DFT results

orthoferrite SmFeO3 by BLYP (remark: 4f moments left out) => Fe spin moment 3.55 μ_B [experiment: ordered moment = 3.692 μB (single crystal, for Fe, single-crystal neutron diffraction at 300 K)]